cubic TiTcPtAl [No. 216]; WC; volume 14 Å³ per atom
cubic chlorine [No. 217]; PET-OMAD-S+D3(BJ) (machine-learned potential); volume 41 Å³ per atom [lab value: Cl (Cmce): volume = 29.12 Å³/atom (160 K, diffraction)]
trigonal Sr3Ag2Zn2Sb4 [No. 164]; PBEsol; volume 27 Å³ per atom
monoclinic Si3Ge4 [No. 12], 1 GPa; r2SCAN; volume 21 Å³ per atom
TiSnPtSe6 [P3m1], -1% uniaxial strain along [1-100]; LDA; volume 22 Å³ per atom
hexagonal UPtIn [No. 189]; SevenNet-l3i5 (machine-learned potential); volume 22 Å³ per atom
tetragonal Fe2Cu4InGa [No. 123]; PBEsol; volume 13 Å³ per atom
CoIrGe2 [P21], +0.8% uniaxial strain along [001]; MACE-MPA-0 (machine-learned potential); volume 14 Å³ per atom
tetragonal Rb3AlF6 [No. 87]; PBEsol; volume 17 Å³ per atom
tetragonal Li4OBr2 [No. 139], +2% (110) biaxial strain; r2SCAN-L; volume 15 Å³ per atom
monoclinic Mo3ReSe4Te4 [No. 6], +1% uniaxial strain parallel to [010]; rev-vdW-DF2; volume 23 Å³ per atom
UNi5 [F-43m], +3% biaxial strain in the (111) plane; PET-OMat-S (machine-learned potential); volume 13 Å³ per atom
orthorhombic RuCu2 [No. 63]; AM05; volume 12 Å³ per atom
monoclinic K4TlInCl6 [No. 12], +1.5% (010) biaxial strain; r2SCAN; volume 32 Å³ per atom
MgPt4Ga3 [R-3m], at 8 GPa; PBEsol; volume 14 Å³ per atom
tetragonal Ba4Bi2Se [No. 139]; PBEsol; volume 45 Å³ per atom
trigonal ordered Sn1.25Si0.75Pb [No. 156]; PET-OMat-S (machine-learned potential); volume 34 Å³ per atom
La2IrO5 [I4/m], at 5 GPa; PBEsol; volume 14 Å³ per atom
trigonal CsPbInCl6 [No. 149], -0.75% (0001) biaxial strain; MACE-MPA-0 (machine-learned potential); volume 40 Å³ per atom
trigonal SrRu2O6 [No. 162]; N12; volume 13 Å³ per atom
orthorhombic Ge3Si6C [No. 44]; GFN1-xTB (tight binding); volume 20 Å³ per atom
tetragonal gallium(III) telluride [No. 109]; vdW-DF2; volume 40 Å³ per atom
monoclinic RaSrSTe [No. 10], Pm chemical order, 67% hetero-pairs; HSE06; volume 37 Å³ per atom
Ta2Ag9Ni [P4/mmm]; PBEsol; volume 16 Å³ per atom